DFT results

zincblende MgTe by WC => V/N 33.4 Å³/atom; vs expt.: MgTe (P63mc): volume = 33.00 Å³/atom (diffraction)
CdSnSb2 [I-42d] by r²SCAN => G$_{Hill}$ 20.34 GPa, Young's modulus (Voigt–Reuss–Hill average) 52.66 GPa, elastic stiffness c11 60.70 GPa, elastic stiffness c12 33.59 GPa, elastic stiffness c13 33.85 GPa, elastic stiffness c33 59.93 GPa
wurtzite BSb by PBE0 => computed smallest direct gap 2.848 eV
Al$_2$AsBN$_4$ [No. 6], -0.75% biaxial strain in the (001) plane by PBE => lattice parameter a 5.149 Å, lattice parameter b 2.863 Å, lattice parameter c 5.248 Å, density ρ 4.202 g/cm³, avg. NN distance r$_{NN}$ 1.761 Å, shortest N–neighbor distance in the first coordination shell 1.521 Å
OZn [No. 194] by revPBE (remark: doubtful: it includes the strain energy of another functional's geometry) => E − E$_{ZB}$ 205.7 meV/atom
GaS, sheet, +1.5% biaxial strain in its plane by PBE => avg. NN distance r$_{NN}$ 2.374 Å, thickness between the outermost atoms 4.597 Å, shortest S–neighbor distance in the first coordination shell 2.374 Å, distance from sulfur to the furthest atom in its first coordination sphere 2.374 Å
γ-CuTi-type AgTi, +0.8% biaxial strain in the (110) plane by r²SCAN => lattice parameter a 2.896 Å, lattice parameter c 8.214 Å, density ρ 7.507 g/cm³, avg. NN distance r$_{NN}$ 2.838 Å, shortest Ag–neighbor distance in the first coordination shell 2.896 Å, distance from silver to the furthest atom in its first coordination sphere 2.954 Å; vs expt.: unstrained AgTi (tP4, P4/nmm): a = 4.11 Å
Ba$_3$O$_9$SnZr$_2$ [No. 65] by r²SCAN (remark: doubtful) => hole effective mass m$_h$* harmonically averaged over directions 1.238 m_0
Cl$_3$Ge$_2$Mg$_2$N$_3$ [No. 146], +3.6% biaxial strain in the (10-10) plane, other dimensions held by PBEsol => avg. NN distance r$_{NN}$ 2.128 Å, shortest Mg–neighbor distance in the first coordination shell 2.150 Å, distance from magnesium to the furthest atom in its first coordination sphere 2.662 Å
CSi$_7$ [No. 38], -3.6% biaxial strain in the (001) plane by PBEsol => DOS near E$_F$ (about ±0.2 eV) 0.114 states/eV per atom
ordered Hf$_{0.25}$Zr$_{0.75}$N [No. 12], +2.4% uniaxial strain along [010] by LDA (VWN) => DOS near E$_F$ (about ±0.2 eV) 0.322 states/eV per atom
Zn4SSe2Te [P3m1], +1.6% biaxial strain in the (0001) plane by PBEsol+D3(BJ) => m$_e$* 0.12 m_0
FeNiPt$_2$ [No. 123] by PBE => magnetic moment 1.17 Bohr magnetons per atom
HfS$_6$TiZr [No. 156], on the lattice of HfZrTiSe6 by PBE+D3(BJ) => computed E$_{gap}$ 0.50 eV
CuORb [No. 139], started as I4/m by r²SCAN => density ρ 4.175 g/cm³, avg. NN distance r$_{NN}$ 2.168 Å, lattice parameter a 9.495 Å, lattice parameter c 5.823 Å, minimum pair distance r$_{min}$ around Cu sites 1.827 Å; vs expt.: a = 9.541, c = 5.812 Å (diffraction)
O$_5$SnW [No. 26], +0.8% biaxial strain in the (100) plane by PBE => distance from tungsten to the furthest atom in its first coordination sphere 1.888 Å, out-of-plane strain normal to (100) 0.012 %
ordered In$_{0.25}$Ga$_{0.75}$Se [No. 156] by r²SCAN => m$_e$* 0.13 m_0
La4TeS3O4 [Cm], +0.5% biaxial strain in the (100) plane by PBE => computed E$_{gap}$ 0.78 eV
Cr$_3$O$_8$Sn [No. 12], +1.5% biaxial strain in the (001) plane by LDA => V/N 9.9 Å³/atom
Cu$_3$In$_2$O$_6$Sc [No. 12], +0.5% uniaxial strain along [010] by SevenNet-l3i5 (machine-learned potential) => ΔE vs. the undeformed cell 0.125 meV/atom, σ (uniaxial, tension positive) 0.574 GPa
ordered ZnS$_{0.75}$Se$_{0.25}$ [No. 156] by r²SCAN => bulk modulus K 74 GPa
Ge$_2$O$_8$SiZr [No. 5], +3% biaxial strain in the (001) plane by PBEsol => ΔE vs. the undeformed cell 1.031 meV/atom, direction-averaged in-plane stress σ$_{ip}$ (positive for tension) 0.662 GPa
ScNbO4 [P-4m2], at 12 GPa by mBJ (remark: doubtful) => m$_e$* 0.87 m_0
AuBr$_3$Na [No. 12] by PBE => lattice parameter a 12.07 Å, lattice parameter b 7.770 Å, lattice parameter c 7.480 Å, density ρ 4.728 g/cm³, avg. NN distance r$_{NN}$ 2.586 Å, conventional unit cell angle β 113.0 degrees